First-principles data

Crystal; Symmetry; Case; Theory; Remark; Result; expt.
orthorhombic AlCoLa; Pbcm; -; HSE; doubtful: it relaxed to a cell whose proportions differ from the given one's by over 8%; density of states within about 0.4 eV of the Fermi level 0.359 states/eV per atom; -
WMoS4; Pc; sheet, 2 layers; r²SCAN+D3(BJ); -; hole mass (harmonic mean over directions) 0.989 m_e; -
tetragonal InPdTiZr; P4mm; -; r²SCAN; -; density of states within about 0.4 eV of the Fermi level 0.986 states/eV per atom; -
monoclinic KNO2; P2_1/c; -; r²SCAN; -; volume 18 Å³/atom; KNO2 (Cm): volume = 18.41 Å³/atom (diffraction)